Computed values

C18H14O2S2 in P-1 was studied in r2SCAN+rVV10 (remark: doubtful), where its hole mass (harmonic mean over directions) equals 1.508 m_e.
zirconium trisulfide in Cmcm (under 4.5 GPa) was studied in DFT-LDA (remark: doubtful), where its hole mass (harmonic mean over directions) equals 1.428 m_e. In experiments on ZrS3 (P21/m) at ambient pressure, the hole mass is 0.87 m_e (along b, nano-ARPES).
CCl3F3Si in C2/m (under 1 GPa) was studied in rVV10, where its hole mass (harmonic mean over directions) equals 2.196 m_e.
Within WC, NbZnLaPbO6 in R3 (remark: doubtful) is found to have a hole mass (harmonic mean over directions) of 2.093 m_e.